Formula & Symmetry & System & Theory & Remark & Result & measured \\
\hline
lithium yttrium rhodium antimonide (LiYRhSb) & F$\bar{4}$3m & - & DFT-LDA & - & electron effective mass m* 0.41 m_0 & - \\
Pd$_5$Ag intermetallic & P4/mmm & - & PET-OMat-S (machine-learned potential) & - & heat of formation -0.02 eV/atom & - \\
sodium titanium selenide (Na$_2$TiSe$_3$) & Imm2 & - & r2SCAN meta-GGA & - & V/N 30.2 Å³/atom & - \\
magnesium vanadium oxide (MgVO$_2$) & C2/m & - & LC-ωPBE & - & isotropic shear modulus μ (Hill approximation) 124.0 GPa; Young's modulus (Voigt–Reuss–Hill average) 303.0 GPa; max. atomic spin moment m$_s$ 2.382 μ_B; ν$_H$ 0.221; longitudinal wave velocity of the polycrystalline aggregate 8.655 km s⁻¹; S-wave velocity of the polycrystalline material 5.178 km s⁻¹ & - \\
HgAu$_2$GeS$_2$Te$_2$ & C2 & - & DFT (PBEsol) & - & isotropic shear modulus μ (Hill approximation) 6.07 GPa; Young's modulus (Voigt–Reuss–Hill average) 16.84 GPa; ν$_H$ 0.386; longitudinal wave velocity of the polycrystalline aggregate 2.091 km s⁻¹; S-wave velocity of the polycrystalline material 0.901 km s⁻¹ & - \\
Zn$_4$PbSSe$_4$ & R3m & - & HSE06 hybrid DFT & - & calculated band-gap energy 1.20 eV & - \\
ScPd2Zn3 & P6/mmm & - & DFT (PBEsol) & - & heat of formation -0.57 eV/atom & - \\
Li3NbS3Te & R3m & -2% biaxial strain in the (0001) plane & PET-OMat-S (machine-learned potential) & - & V/N 29.2 Å³/atom & - \\
scandium oxide (Sc$_6$O) & P$\bar{3}$1m & uniaxial strain ε = -4.5% along [0001] & AM05 & - & frequency of the lowest Γ-point optical mode (negative values denote imaginary frequencies) 161.9 cm-1 & - \\
Cd3Sn3Se2Te4 & C2/m & on the lattice of Pb3Sn3Se2Te4 & HISS & doubtful & calculated band-gap energy 0.38 eV & - \\
yttrium rhodium platinum boride (YRh$_2$PtB) & P4/mmm & - & PET-OMat-S (machine-learned potential) & - & bulk modulus 180 GPa & - \\
Zn$_2$AuCu intermetallic & P4/mmm & - & r2SCAN meta-GGA & - & V/N 14.1 Å³/atom & Zn2AuCu (Fm-3m): volume 14.26 Å³/atom (diffraction) \\
FeSi & Pm-3m & at 3 GPa & HSE03 & doubtful: the average over energy may be far from the value at the Fermi level itself, and can even change the other way & N(E) within ~0.2 eV of E$_F$ 0.061 states/eV per atom & - \\
CaBaOS & P6$_3$mc & - & DFT (PBEsol) & without LO-TO splitting & maximum zone-center phonon frequency (no LO-TO splitting) 541 cm-1 & - \\
YCuSe2 & C2/m & - & r2SCAN meta-GGA & - & heat of formation -1.45 eV/atom & - \\
ordered Si$_{0.5}$Sn$_{0.5}$ & Pmma & biaxial ε$_∥$ = +1.2%, (001) plane & OFR2 & - & V/N 27.0 Å³/atom & - \\
ordered In$_{0.8}$Al$_{0.2}$Sb & I$\bar{4}$m2 & - & DFT (PBEsol) & - & heat of formation -0.07 eV/atom & - \\
PbGe3Si & Imm2 & +1.5% uniaxial strain along [010] & mBEEF & - & calculated band-gap energy 0.00 eV & - \\
zinc nickel antimonide (ZnNi$_2$Sb) & Fm$\bar{3}$m & - & SevenNet-0 (machine-learned potential) & - & heat of formation -0.11 eV/atom & - \\
CoPS (cobalt phosphosulphide) & Pmn2$_1$ & under uniaxial strain of +2% in the [100] direction, other dimensions fixed & PET-OMat-S (machine-learned potential) & - & frequency of the lowest Γ-point optical mode (negative values denote imaginary frequencies) 187.2 cm-1 & - \\
MgCaSeS & Amm2 & uniaxial strain ε = -1.2% along [010] & DFT (PBEsol) & - & V/N 23.2 Å³/atom & - \\
ordered Mg$_{0.6}$Zn$_{0.4}$O & C2/m & - & r2SCAN meta-GGA & - & electron effective mass m* 0.31 m_0 & - \\
Ga$_2$B$_2$NAs$_3$ & Cm & - & r2SCAN meta-GGA & - & N(E) within ~0.2 eV of E$_F$ 0.079 states/eV per atom & - \\
HfAuAl intermetallic & F$\bar{4}$3m & biaxial ε$_∥$ = +1%, (001) plane & DFT-LDA & - & strain energy E$_s$ 2.526 meV per atom; avg. in-plane stress (+ = tension) 2.066 GPa & - \\